{"compound": "Ta2B", "space_group": "I4/mcm", "method": "r2SCAN", "volume [Å³ per atom]": 13.6, "measured": "volume 13.56 Å³/atom (diffraction)"}
{"compound": "Ge3STe2", "space_group": "Cm", "method": "optB88-vdW", "volume [Å³ per atom]": 27.3}
{"compound": "Cd2HgSe2Te", "space_group": "P3m1", "method": "r2SCAN", "volume [Å³ per atom]": 31.1}
{"compound": "Ca2PdAu3Cd2", "space_group": "P3m1", "method": "HSEsol+SOC", "volume [Å³ per atom]": 21.0}
{"compound": "Mg3La2LuN3O3", "space_group": "C2/m", "method": "r2SCAN+D3(BJ)", "volume [Å³ per atom]": 14.1}
{"compound": "Co2Cu5Ni5", "space_group": "C2/m", "system": "biaxially strained by +0.75% in the (001) plane", "method": "r2SCAN", "volume [Å³ per atom]": 11.0}
{"compound": "POCl3", "space_group": "Pmn21", "method": "rev-vdW-DF2", "volume [Å³ per atom]": 27.7}
{"compound": "MoCo", "space_group": "Pnma", "method": "PBEsol", "volume [Å³ per atom]": 12.6}
{"compound": "HfTa2Pt2S10", "space_group": "C2/m", "method": "rev-vdW-DF2", "volume [Å³ per atom]": 19.9}
{"compound": "SrFeN2", "space_group": "Cmce", "system": "biaxially strained by +1.5% in the (100) plane", "method": "r2SCAN", "volume [Å³ per atom]": 14.2}
{"compound": "Sr4SbNBr2", "space_group": "P21/m", "method": "PBEsol", "volume [Å³ per atom]": 30.6}
{"compound": "CTe2", "space_group": "Pbcn", "system": "at 1 GPa", "method": "rVV10", "volume [Å³ per atom]": 31.0}
{"compound": "Ta5Nb3Mn4In4", "space_group": "I4mm", "method": "LDA", "volume [Å³ per atom]": 16.1}
{"compound": "C3H3BrN2O3", "space_group": "P21/m", "system": "biaxially strained by +0.5% in the (100) plane", "method": "r2SCAN+D3(BJ)", "volume [Å³ per atom]": 11.8}
{"compound": "C2H7NS", "space_group": "Cc", "system": "under an applied pressure of 3 GPa", "method": "HSE06+D3", "volume [Å³ per atom]": 8.2, "measured": "C2H7NS (Cc) at ambient pressure: volume 9.54 Å³/atom (193 K, diffraction)"}
{"compound": "V5Ru3", "space_group": "P4/mmm", "system": "biaxially strained by +1.5% in the (001) plane", "method": "r2SCAN+SOC", "volume [Å³ per atom]": 13.5}